First-principles data

a learned potential, Reuss's bound at 300 K, on a structure that the potential relaxed and DFT didn't gives ZrGe (space group Cmcm) a Reuss bulk modulus at 300 K from a machine-learning interatomic potential of 118.4 GPa. r²SCAN predicts that W4Os (space group I4/m) has an enthalpy of formation of 0.13 eV/atom. r²SCAN gives KAlF4 (space group Amm2) a mean atomic volume of 13.8 Å³ per atom. In experiments on KAlF4 (P4/mbm), the volume is 13.06 Å³/atom (diffraction). HSE06 gives PbGeTe2 (space group R3m) a calculated Eg^dir of 1.18 eV. r2SCAN+rVV10 gives tetragonal TlSe a mass per unit volume of 8.32 g/cc, an energy above the lowest-energy combination of other phases of -26 meV atom⁻¹ and a cohesive energy (E_coh) of 2.90 eV/atom. Experiment gives it a density of 8.15 g/cm³ (tetragonal). at 0 K, r2SCAN+rVV10 gives PbGe2S4 (space group Ama2) a maximum rij^S of 9.83 pm/V, a clamped Pockels figure of merit n³r maximised over direction of 222.0 pm/V and a highest ratio of constant-strain n³r to relative permittivity along the field of 8.50 pm/V. r2SCAN+rVV10 predicts that Rb2TeBr4 (space group P4/mmm) has a mass per unit volume of 3.84 g/cc, an energy above the lowest-energy combination of other phases of 46 meV atom⁻¹ and a cohesive energy (E_coh) of 2.73 eV/atom. DD-r2SCANH with spin-orbit coupling gives SnWO4 (space group Cc) a calculated E_gap of 2.25 eV. As measured, SnWO4 (β, cubic, P213) has a band gap of 2.6 eV.